We ran PBEsol on a Ga_Au center in Au2CuSn3 (P6_3/mmc) (8.33% Ga substitution) and found that its density of states within about 0.4 eV of the Fermi level is 0.348 states/eV per atom.

When a neutral Au-on-P antisite in Li2AuP (P-3m1) (under +1.2% of biaxial strain in the (0001) plane (on the ordered crystal's own axes), 72-atom cell) is calculated with PBE+D3(BJ), the density of states within about 0.4 eV of the Fermi level is 0.115 states/eV per atom.

We ran r²SCAN+rVV10 on a two-dimensional structure of 1T'-MoTe2 (2-layer stack) and found that its work function is 4.72 eV. Measurements on MoTe2 (1T' (monoclinic), P21/m) find a work function of 4.5 eV (film, UPS).

We ran PBEsol on the (111) surface of Ti (Fm-3m) (19.0 Å film) and found that its calculated band gap is 0.00 eV. In the lab, bulk Ti (hexagonal) shows a band gap of 0 eV (a metal, no gap).

We ran PBEsol on the (001) surface of B1 GaN (d_slab = 8.4 Å) and found that its surface energy is 1.06 J/m2.

We ran SevenNet-l3i5 (machine-learned potential) on ordered NaTa0.5Nb0.5O3 (C2) and found that its bulk modulus is 68 GPa.

We ran PBEsol+D3(BJ) on CdIn2Se2S2 (C2) and found that its mean electron effective mass is 0.14 m_e.

We ran r2SCAN on HfGeSi2N4O2 (P1) (remark: doubtful: it includes the strain energy of another functional's geometry) and found that its formation energy is -1.61 eV/atom.

When the (110) surface of BaMg2N2 (P2/m) (d_slab = 10.7 Å) is calculated with PBE, the density of states within about 0.2 eV of the Fermi level is 0.094 states/eV per atom.

When alpha-cristobalite-like CO2 (P41212) is calculated with WC, the volume is 7.5 Å³/atom. When CO2 (Pa-3) is measured, the volume is 14.82 Å³/atom (150 K, diffraction).

When the (010) surface of TiNb2N3 (Cmcm) (d_slab = 22.9 Å) is calculated with PET-OMat-S (machine-learned potential), the surface energy is 1.78 J/m2.

When a Si_Cr[0] center in FeSi-type CrSi (32-site supercell) is calculated with r2SCAN, the density of states within about 0.4 eV of the Fermi level is 0.859 states/eV per atom.

We ran PBE on the (11-20) surface of RuIr (P-6m2) (5.5 Å film) and found that its surface energy is 3.21 J/m2.

When the (110) surface of B2 CoAl (Pm-3m) (6.0 Å film) is calculated with r2SCAN (remark: doubtful: it includes the strain energy of another functional's geometry), the surface energy is 2.48 J/m2.

When Zn2SO (P-4m2) is calculated with LDA+U (remark: doubtful: it includes the strain energy of another functional's geometry), the energy of mixing from ZnO and ZnS in the F-43m structure is 102.6 meV/atom.

We ran PBEsol on MgAg2La (Fm-3m) (remark: doubtful: the cell and its end members may not have kept one structure) and found that its energy of mixing from Mg3La and Ag3La in the Fm-3m structure is -120.3 meV/atom.

When the (001) surface of 3C-Ag (d_slab = 16.2 Å) is calculated with PBE, the work function is 4.08 eV. In experiments on it, the work function is 4.64 eV (fcc, single crystal, (001) face).

When LaCu2InO4 (C2/m) is calculated with PBE, the calculated smallest direct gap is 1.183 eV.

When the (110) surface of rock-salt TiN (Fm-3m) (d_slab = 4.5 Å) is calculated with LDA (remark: doubtful: it includes the strain energy of another functional's geometry), the surface energy is 3.40 J/m2.

When the (001) surface of FeTi2S4 (C2/m) (d_slab = 10.1 Å) is calculated with vdW-DF-C09 (remark: doubtful: it includes the strain energy of another functional's geometry), the surface energy is 1.99 J/m2.

We ran MACE-MPA-0 (machine-learned potential) on the (010) surface of ZrTiFe2H2 (Amm2) (9.0 Å film) and found that its surface energy is 1.80 J/m2.

When SiSn (Pm) is calculated with PBE, the mean distance from Sn to its 4 nearest neighbours is 2.705 Å.

When a two-dimensional structure of Sb2SeTe2 (R3m) (2-layer stack) is calculated with HSE06@PBE, the calculated band gap is 0.61 eV. Measurements on bulk Sb2SeTe2 (alloy, R-3m) find a band gap of 0.38 eV (4.2 K, infrared transmission).

We ran RPBE+D3 on a two-dimensional structure of SiS2 (P4_2/nmc) (2-layer stack) and found that its ionization energy is 5.54 eV.